Calculated properties

formula & space group & method & remark & mean atomic volume [Å³ per atom] & experiment \\
\hline
Zn$_6$S$_4$TeSe & R3 & Stillinger-Weber (force field) & - & 21.9 & - \\
PbZrBr$_6$ & P312 & LDA & - & 31.8 & - \\
Mn2CoNi & P4/mmm & MEAM (force field) & doubtful: it relaxed to a cell whose proportions differ from the given one's by over 8% & 11.5 & - \\
GeSi5 & I-4m2 & PBE & - & 21.0 & - \\
fcc magnesium & - & r²SCAN & - & 22.6 & Mg (P63/mmc): volume 23.79 Å³/atom (diffraction) \\
In$_2$TeS$_2$ & Imm2 & PBE & - & 31.0 & - \\
Sr$_2$HfSiO$_6$ & Fm$\bar{3}$m & r²SCAN & - & 11.6 & - \\
lutetium oxide & R$\bar{3}$c & PBEsol & - & 13.4 & Lu2O3 (I213): volume 13.94 Å³/atom (diffraction) \\
indium antimonide & I$\bar{4}$m2 & PBE & - & 36.6 & InSb (F-43m): volume 34.12 Å³/atom (diffraction) \\
rock-salt MgSe & Fm-3m & LDA & - & 19.6 & - \\
Al$_5$P$_3$Sb$_2$ & Cm & PBEsol & - & 23.6 & - \\
Ga$_3$Al$_3$Sb$_5$P & Cm & PBEsol & - & 27.4 & - \\
InGa$_4$PSb$_4$ & Cm & SevenNet-0 (machine-learned potential) & - & 29.2 & - \\
NiAgAl$_2$ & R$\bar{3}$m & MACE-MPA-0 (machine-learned potential) & - & 14.6 & - \\
La$_2$Ni$_2$I & P$\bar{6}$m2 & MACE-MPA-0 (machine-learned potential) & - & 26.7 & - \\
RhNi$_4$ & Immm & MACE-MPA-0 (machine-learned potential) & - & 11.7 & - \\